First-principles data

When undoped ScN (rock salt, Fm-3m) is measured, the band gap is 1.2 eV (ARPES). Within HSE03, a cadmium atom occupying a scandium lattice site in zinc-blende scandium(III) nitride (1 of 16 replaced) is found to have a calculated max. energy gap near EF of 3.028 eV, a calculated gap between the highest occupied and lowest unoccupied levels of 0.000 eV, a total spin magnetic moment of the cell of 1 μB and a maximum atom-resolved spin moment of 0.166 μB.